Calculated properties

## ordered Mg0.5Zn0.5O (space group Pmn21)
LDA results
volume: 11.3 Å³ per atom

## LiOH (space group P4/nmm), -1% biaxial strain in the (001) plane
r2SCAN+D4 results
volume: 8.4 Å³ per atom
measured: unstrained LiOH (P4/nmm): volume 9.08 Å³/atom (diffraction)

## CoNi3Ge2Si2 (space group Pm), +1.5% uniaxial strain along [010]
PET-OMat-S (machine-learned potential) results
volume: 12.8 Å³ per atom

## ordered Ba0.5Ca0.5ZrO3 (space group P4/mmm), at 8 GPa
PET-OMat-S (machine-learned potential) results
volume: 14.0 Å³ per atom